Calculated properties

W54C [P4/mmm, no. 123], spin polarization neglected by r2SCAN meta-GGA → E_f 0.04 eV/atom
ordered Hf0.5Zr0.5O2 [P-4m2, no. 115], magnesium substituting for hafnium by r2SCAN, against HSE06's band edges → donor ionization energy ΔED from the conduction band edge 5.30 eV, EA − EV 1.48 eV, deepest defect level measured from the nearest band edge 1.48 eV
AlZnPt2 [P4/mmm, no. 123] by r2SCAN meta-GGA → theoretical density 14.06 g/cc, energy relative to competing phases 15 meV atom⁻¹, cohesive energy 4.96 eV/atom, N(EF) 0.22 per eV per atom
C4P2F12 [P21/c, no. 14] by DD-r2SCANH → calculated Eg 7.81 eV
Cd2GeAs4 [Pnma, no. 62], interstitial nitrogen atom by the study of a defect (r2SCAN, against HSE06's band edges) → defect formation energy at mid-gap under the most favorable growth conditions 3.44 eV, interstitial formation energy at mid-gap (elemental reference) 2.41 eV
V2HfO6 (110) [Pbcn, no. 60], on: anion by r2SCAN+U → anion-site hydrogen adsorption energy ΔE_ads -0.94 eV
AgLiO [I4/mmm, no. 139] by HSE06 hybrid DFT → calculated Eg 2.42 eV
Ti4V7MoO28 [R3] by r2SCAN meta-GGA → G-modulus 37 GPa, Young modulus 93 GPa
IrBa6 [Pnma, no. 62] by r2SCAN meta-GGA → calculated Eg 0.00 eV
CdAg2SiTe2Se2 [C2, no. 5] by r2SCAN with spin-orbit coupling → ΔE_valley (VBM, r2SCAN) 0.000 meV
ZrHf2C2 (001) [C2/m, no. 12], slab: large by RPBE → ΔE_CO* (RPBE) -2.686 eV
CdYCsSe3 [Cmcm, no. 63] by r2SCAN+rVV10 → E_f -1.61 eV/atom
NiSmSb2 [P4/nmm, no. 129] by r2SCAN+rVV10 (remark: 4f moments left out) → magnetization M 0.00 Bohr magnetons per atom
HgTmKS3 [Cmcm, no. 63] by r2SCAN+rVV10 (remark: 4f moments left out) → magnetization M 0.00 Bohr magnetons per atom
ordered Ge0.75Si0.25 [P-4m2, no. 115] by r2SCAN meta-GGA → E_f 0.01 eV/atom
MnTeO3 (001) [Pnma, no. 62] by r2SCAN+U → surface energy per unit area 0.29 J/m2
Zr2ScSb [Cmcm, no. 63] by r2SCAN meta-GGA → bulk modulus 86 GPa
Bi3AsSe3 [R3m, no. 160] by r2SCAN meta-GGA → G-modulus 18 GPa, Young modulus 45 GPa
Sc6SiS4 [Cmcm, no. 63] by r2SCAN meta-GGA (remark: the magnetic order is undecided) → magnetization M 0.00 Bohr magnetons per atom
Co16FeGe7O32 [P-43m] by r2SCAN meta-GGA → largest atomic magnetic moment 3.54 Bohr magnetons, saturation magnetisation μ_0M_s 0.90 T, absolute value of the spin polarization at EF 100 %, energy advantage of parallel spin alignment over the best alternative arrangement -42 meV per magnetic atom
SnPd2Li (111) [Fm-3m, no. 225] by r2SCAN meta-GGA → surface energy per unit area 1.03 J/m2
Cr8SnMo7F48 [R-3] by r2SCAN+U → E_f -2.90 eV/atom
Al16Ga8In7CuO48 [C2, no. 5] by r2SCAN meta-GGA → calculated Eg 0.51 eV
AuSrBaGe3 (012) [Fmmm, no. 69] by r2SCAN meta-GGA → surface energy per unit area 0.65 J/m2
β-PbO by HSE06 hybrid DFT → calculated direct gap Eg^dir 3.11 eV; vs measured: PbO (P4/nmm): smallest direct gap 2.84 eV (300 K, optical absorption)
V15NbP64 [C2, no. 5] by HSE06 hybrid DFT → calculated Eg 0.55 eV
Ca4Pd3Cu [Pmm2], interstitial S by r2SCAN meta-GGA (remark: with one Cu atom pushed out of its site, with the framework broken) → Eb of one added S atom 2.27 eV
A15 Mo3Al [Pm-3n], neutral Mo vacancy, Mo-rich by r2SCAN meta-GGA → formation energy E_f 3.54 eV
U4Ir7Ge6 [Im-3m], (111) surface by RPBE → ΔE_CO* (RPBE) -1.467 eV
Ir2VTi (111) [Cmcm, no. 63] by r2SCAN meta-GGA → work function φ 4.29 eV
Ru2ZrY (001) [P4/mmm, no. 123] by r2SCAN meta-GGA → surface energy per unit area 2.07 J/m2
eta-Mn3N2 by r2SCAN meta-GGA → bulk modulus 138 GPa